Computed values

At the PET-OMat-S (machine-learned potential) level, Co₂NiSi₆ (space group No. 139) shows a volume of 12.9 Å³/atom.
According to SevenNet-l3i5 (machine-learned potential), Ce₃Ga (space group No. 221) has a volume of 25.2 Å³/atom.
At the DFT (PBEsol) level, high-temperature clinoenstatite (MgSiO3) (space group C2/c) shows a volume of 10.8 Å³/atom. When MgSiO3 (Pbca) is measured, the volume is 10.41 Å³/atom (diffraction).
According to DFT (PBEsol), In2AlBN4 (space group P3m1) (at 8 GPa) has a volume of 11.2 Å³/atom.
According to DFT (PBEsol), Al₃CoNiRu (space group No. 99) has a volume of 12.1 Å³/atom.
According to DFT (PBEsol), InSbS3 (space group Cm) (at 0.5 GPa) has a volume of 29.2 Å³/atom.
At the DFT (PBE) level, ordered Ge₁.₅Si₁.₅N₄ (space group No. 146) ((101̄0) biaxial strain, ε = +1.2%) shows a volume of 10.8 Å³/atom.
According to DFT (PBEsol), CoMnNiPd (space group No. 47) ((001) biaxial strain, ε = -1%) has a volume of 11.8 Å³/atom.
At the DFT (PBEsol) level, C15 LaNi₂ (space group No. 227) shows a volume of 16.1 Å³/atom. When LaNi2 (Fd-3m) is measured, the volume is 15.86 Å³/atom (diffraction).
At the SevenNet-0 (machine-learned potential) level, C₅Ge₂Si₅ (space group No. 8) shows a volume of 14.5 Å³/atom.
According to DFT (PBEsol), rhombohedral AlLaO₃ has a volume of 10.8 Å³/atom. When it is measured, the volume is 10.85 Å³/atom (diffraction).
According to CHGNet 0.3.0 (machine-learned potential), ordered Si₀.₅Ge₀.₅ (space group No. 8) (under uniaxial strain of +1.2% in the [010] direction) has a volume of 22.1 Å³/atom.